{"compound": "zinc-blende ZnSe", "system": "-2% uniaxial strain along [001]", "method": "PET-OMat-S (machine-learned potential)", "mean lattice thermal conductivity at 300 K [W/(m K)]": 15.84, "lattice thermal conductivity across the c axis at 300 K [W/(m K)]": 15.83, "lattice thermal conductivity along the c axis at 300 K [W/(m K)]": 15.85, "mean lattice thermal conductivity at 300 K with a single isotope of each element [W/(m K)]": 16.66, "experiment": "unstrained ZnSe (F-43m): thermal conductivity = 0.19 W/(cm K) (300 K, lattice part); unstrained ZnSe (sphalerite, F-43m): thermal conductivity = 19 W/(m K)"}
{"compound": "3R-InAgO₂", "system": "at 5 GPa", "method": "PET-OMAD-S (machine-learned potential)", "mean lattice thermal conductivity at 300 K [W/(m K)]": 15.90, "lattice thermal conductivity across the c axis at 300 K [W/(m K)]": 15.02, "lattice thermal conductivity along the c axis at 300 K [W/(m K)]": 17.68, "mean lattice thermal conductivity at 300 K with a single isotope of each element [W/(m K)]": 15.98}
{"compound": "O3-type CoNaO₂", "system": "at 10 GPa", "method": "PET-OMAD-S (machine-learned potential)", "mean lattice thermal conductivity at 300 K [W/(m K)]": 47.43, "lattice thermal conductivity across the c axis at 300 K [W/(m K)]": 61.92, "lattice thermal conductivity along the c axis at 300 K [W/(m K)]": 18.46, "mean lattice thermal conductivity at 300 K with a single isotope of each element [W/(m K)]": 47.47, "experiment": "CoNaO2 (R-3m) at ambient pressure: thermal conductivity = 37 W/(m K) (in the basal plane, 300 K)"}
{"compound": "FeSeS", "space_group": "P2/m", "system": "1 + 1 superlattice", "method": "PBEsol", "mean lattice thermal conductivity at 300 K [W/(m K)]": 26.86, "mean lattice thermal conductivity at 300 K with a single isotope of each element [W/(m K)]": 29.90}
{"compound": "Al₂SbP", "space_group": "P4̄m2", "method": "PBEsol", "mean lattice thermal conductivity at 300 K [W/(m K)]": 31.70, "lattice thermal conductivity across the c axis at 300 K [W/(m K)]": 35.43, "lattice thermal conductivity along the c axis at 300 K [W/(m K)]": 24.23, "mean lattice thermal conductivity at 300 K with a single isotope of each element [W/(m K)]": 32.43}
{"compound": "GaAl2P2Sb", "space_group": "I-4m2", "method": "PET-OMat-S+D3(BJ) (machine-learned potential)", "remark": "doubtful", "mean lattice thermal conductivity at 300 K [W/(m K)]": 21.82, "lattice thermal conductivity across the c axis at 300 K [W/(m K)]": 25.76, "mean lattice thermal conductivity at 300 K with a single isotope of each element [W/(m K)]": 22.31}
{"compound": "LiMgAs", "space_group": "F-43m", "system": "at 20 GPa", "method": "PET-OMat-S (machine-learned potential)", "mean lattice thermal conductivity at 300 K [W/(m K)]": 47.74, "mean lattice thermal conductivity at 300 K with a single isotope of each element [W/(m K)]": 48.91}
{"compound": "Mg₂CaSb₂", "space_group": "P3̄m1", "system": "+0.5% biaxial strain in the (0001) plane", "method": "PET-OMAD-S+D3(BJ) (machine-learned potential)", "mean lattice thermal conductivity at 300 K [W/(m K)]": 6.074, "lattice thermal conductivity across the c axis at 300 K [W/(m K)]": 6.024, "lattice thermal conductivity along the c axis at 300 K [W/(m K)]": 6.175, "mean lattice thermal conductivity at 300 K with a single isotope of each element [W/(m K)]": 6.146, "experiment": "unstrained Mg2CaSb2 (P-3m1): thermal conductivity = 4.55 W/(m K) (polycrystal, 295 K, laser flash)"}
{"compound": "zinc-blende CdS", "space_group": "F4̄3m", "method": "PBEsol", "mean lattice thermal conductivity at 300 K [W/(m K)]": 15.65, "mean lattice thermal conductivity at 300 K with a single isotope of each element [W/(m K)]": 16.54, "experiment": "CdS (P63mc): thermal conductivity = 20 W/(m K) (300 K, approximate)"}
{"compound": "antifluorite Li₂S", "method": "PBEsol", "mean lattice thermal conductivity at 300 K [W/(m K)]": 13.30, "mean lattice thermal conductivity at 300 K with a single isotope of each element [W/(m K)]": 13.88}
{"compound": "α-AlLiO₂", "method": "PET-MAD-S 1.6+D3(BJ) (machine-learned potential)", "mean lattice thermal conductivity at 300 K [W/(m K)]": 28.77, "lattice thermal conductivity across the c axis at 300 K [W/(m K)]": 36.93, "lattice thermal conductivity along the c axis at 300 K [W/(m K)]": 12.46, "mean lattice thermal conductivity at 300 K with a single isotope of each element [W/(m K)]": 30.35, "experiment": "AlLiO2 (P41212): thermal conductivity = 13.5 W/(m K) (300 K, experimental value quoted from Ortiz et al.)"}
{"compound": "zinc-blende InP", "space_group": "F4̄3m", "method": "PBEsol", "remark": "doubtful", "mean lattice thermal conductivity at 300 K [W/(m K)]": 63.10, "experiment": "thermal conductivity = 0.68 W/(cm K) (300 K, n-type)"}
{"compound": "Zn₂CdSSe₂", "space_group": "I4̄m2", "method": "PET-OMat-S (machine-learned potential)", "remark": "doubtful", "mean lattice thermal conductivity at 300 K [W/(m K)]": 6.140, "lattice thermal conductivity across the c axis at 300 K [W/(m K)]": 6.581, "mean lattice thermal conductivity at 300 K with a single isotope of each element [W/(m K)]": 6.293}
{"compound": "Bi₂LuO₄Cl", "space_group": "P4/mmm", "method": "PET-MAD-S 1.6 (machine-learned potential)", "mean lattice thermal conductivity at 300 K [W/(m K)]": 5.152, "lattice thermal conductivity across the c axis at 300 K [W/(m K)]": 7.281, "lattice thermal conductivity along the c axis at 300 K [W/(m K)]": 0.893, "mean lattice thermal conductivity at 300 K with a single isotope of each element [W/(m K)]": 5.177}
{"compound": "rock-salt PbS", "system": "started as Pmmn", "method": "PBEsol", "remark": "doubtful", "mean lattice thermal conductivity at 300 K [W/(m K)]": 1.980, "mean lattice thermal conductivity at 300 K with a single isotope of each element [W/(m K)]": 1.982, "experiment": "thermal conductivity = 0.024 W/(cm K) (300 K, lattice part)"}
{"compound": "PbSb₂O₆", "space_group": "P3̄1m", "system": "at 6 GPa", "method": "PET-OMat-S (machine-learned potential)", "mean lattice thermal conductivity at 300 K [W/(m K)]": 7.144, "lattice thermal conductivity across the c axis at 300 K [W/(m K)]": 8.401, "lattice thermal conductivity along the c axis at 300 K [W/(m K)]": 4.629, "mean lattice thermal conductivity at 300 K with a single isotope of each element [W/(m K)]": 7.173}
{"compound": "half-Heusler NiTiGe", "system": "at 6 GPa", "method": "PET-OMat-S (machine-learned potential)", "mean lattice thermal conductivity at 300 K [W/(m K)]": 23.47, "mean lattice thermal conductivity at 300 K with a single isotope of each element [W/(m K)]": 25.75}
{"compound": "beta-Cu₂BaS₂", "system": "-1.5% biaxial strain in the (001) plane", "method": "PET-MAD-S 1.6 (machine-learned potential)", "mean lattice thermal conductivity at 300 K [W/(m K)]": 1.923, "lattice thermal conductivity across the c axis at 300 K [W/(m K)]": 1.982, "lattice thermal conductivity along the c axis at 300 K [W/(m K)]": 1.804, "mean lattice thermal conductivity at 300 K with a single isotope of each element [W/(m K)]": 1.933, "experiment": "unstrained Cu2BaS2 (I4/mmm): thermal conductivity = 0.6 W/(m K) (polycrystal, 295 K, total thermal conductivity), thermal conductivity = 0.86 W/(m K) (polycrystal, 295 K, laser flash)"}
{"compound": "zinc-blende GaAs", "method": "PBEsol", "mean lattice thermal conductivity at 300 K [W/(m K)]": 36.42, "mean lattice thermal conductivity at 300 K with a single isotope of each element [W/(m K)]": 37.17, "experiment": "thermal conductivity = 0.46 W/(cm K) (high resistivity)"}